Calculated properties

We ran HSEsol on Cd₈Hg₁₅Mg₈BaS₃₂ [I4̄] and found that its volume is 24.6 Å³ per atom.

When Ga₂Fe₆C [P4/mmm] is calculated with r2SCAN, the volume is 11.6 Å³ per atom.

We ran r2SCAN on TcSc₂ [I4/mmm] and found that its volume is 20.1 Å³ per atom.

When GaLaSe₂ [Pmc2₁] is calculated with HSE06+D3, the volume is 23.4 Å³ per atom.

When AlMn₂CrB₄ [Pmmm] is calculated with r2SCAN, the volume is 9.0 Å³ per atom.

In the lab, ZnIn2S4 (P-3m1) shows a volume of 22.63 Å³/atom (diffraction). We ran r2SCAN+rVV10 on hexagonal ZnIn2S4 [P-3m1] and found that its volume is 23.1 Å³ per atom.

We ran r2SCAN on CuGd₂ [I4/mmm] and found that its volume is 25.0 Å³ per atom.

We ran HSE06 on MgBiO₃ [R3] and found that its volume is 12.5 Å³ per atom.

We ran PBEsol on AuLa₃Si₃ [Imm2] and found that its volume is 24.0 Å³ per atom.

When HgLa₂Sb₄ [P4̄m2] is calculated with r2SCAN+rVV10, the volume is 29.9 Å³ per atom.

We ran r2SCAN on TaTiRbO₅ [Pnma] and found that its volume is 14.6 Å³ per atom.

Experimentally, Pt2Pr (Fd-3m) has a volume of 19.09 Å³/atom (diffraction). We ran r2SCAN on C15 Pt₂Pr and found that its volume is 19.7 Å³ per atom.

We ran r2SCAN on In₃Y₅Ca [P6₃/mcm] and found that its volume is 28.6 Å³ per atom.

We ran HSE06 on ReTi₇Pb₈O₂₄ [Pm3̄m] and found that its volume is 12.2 Å³ per atom.

When CdAg₂SiTe₄ [I4̄2m] is calculated with r2SCAN+rVV10, the volume is 31.0 Å³ per atom.

We ran r2SCAN on ReU₂ [C2/m] and found that its volume is 18.5 Å³ per atom.